Calculated properties

| Compound | Space group | Case | Functional | Remark | Result | lab value |
|---|---|---|---|---|---|---|
| Ta3W2V | P4/mmm | - | LDA | - | DOS within ~0.2 eV of E_F 1.043 states/eV per atom | - |
| YNiAs | P-6m2 | - | MACE-MPA-0 (machine-learned potential) | - | volume per atom 18.4 Å3/atom | - |
| Rb2TaMnF6 | Fm-3m | - | MACE-MPA-0 (machine-learned potential) | without LO-TO splitting | highest optical phonon frequency at Γ 382 cm^-1 | - |
| MoPt2Cu | P4/mmm | - | HSE12s | - | computed VBM–CBM gap 0.00 eV | - |
| TlHfS2Cl | P21/m | -3% uniaxial strain along [010] | r²SCAN | - | volume per atom 26.2 Å3/atom | - |
| MgCd2Zn3Se6 | P3m1 | - | DSH | - | computed direct gap E_g,dir 2.474 eV | - |
| 1T-SnS2 | - | -2% uniaxial strain along [1-100] | optPBE-vdW | - | strain-induced change in total energy 3.290 meV per atom; applied uniaxial stress (σ > 0 for tension) -2.135 GPa | - |
| stannite Cu2CdSiTe4 | I-42m | +0.5% biaxial strain in the (001) plane | HSE06 | without LO-TO splitting | highest optical phonon frequency at Γ 365 cm^-1 | - |
| WSTe | R3m | - | rVV10 | - | volume per atom 22.4 Å3/atom | - |
| Hf2V2CN3 | P4/mmm | - | LDA | doubtful: it includes the strain energy of another functional's geometry | formation energy per atom -1.51 eV/atom | - |
| Ca2CoPt3 | R-3m | - | SCAN+rVV10 | not the ground state | volume per atom 17.3 Å3/atom | - |
| TiGaSi | Cmcm | - | PET-OMAD-S (machine-learned potential) | - | bulk elastic modulus 119 GPa | - |
| SrMgGa3 | I-4m2 | - | PBEsol | - | minimum optical phonon frequency ω_min at the Γ point (imaginary modes negative) 87.35 cm^-1 | - |
| As2O2Se | I4/mmm | - | optB88-vdW | without LO-TO splitting | highest optical phonon frequency at Γ 428 cm^-1 | - |
| CuHg2GaSe4 | I-4 | - | HISS+SOC | - | computed VBM–CBM gap 0.85 eV | - |
| YPd2Sn | Fm-3m | at 7.5 GPa | HSEsol | without LO-TO splitting | highest optical phonon frequency at Γ 195 cm^-1 | - |
| NaCd2AlS4 | I-42m | - | LDA | doubtful: it includes the strain energy of another functional's geometry | formation energy per atom -0.97 eV/atom | - |
| Ti2IrCu5 | C222 | - | TM | - | DOS within ~0.2 eV of E_F 0.553 states/eV per atom | - |
| RhNiCu2 | Fm-3m | - | LDA (VWN) | - | magnetization M 0.30 μB/atom | - |
| YVO4 | I41/amd | - | PBEsol | - | bulk elastic modulus 138 GPa | bulk modulus = 130 GPa (powder, high-pressure X-ray diffraction in nitrogen) |
| CaCu2In | Pmma | - | AM05 | - | DOS within ~0.4 eV of E_F 0.423 states/eV per atom | - |
| KNaAu2S2 | Amm2 | - | r²SCAN | - | minimum optical phonon frequency ω_min at the Γ point (imaginary modes negative) 42.73 cm^-1; average ε_∞ 4.656; long-wavelength refractive index n_∞ averaged over polarisation directions 2.158 | - |
| ScTiCu4GaAl | P4/mmm | - | LDA | - | DOS within ~0.2 eV of E_F 0.294 states/eV per atom | - |
| Pb2Sn2S3Se | R-3m | -4.5% uniaxial strain along [0001] | optPBE-vdW | - | volume per atom 26.8 Å3/atom | - |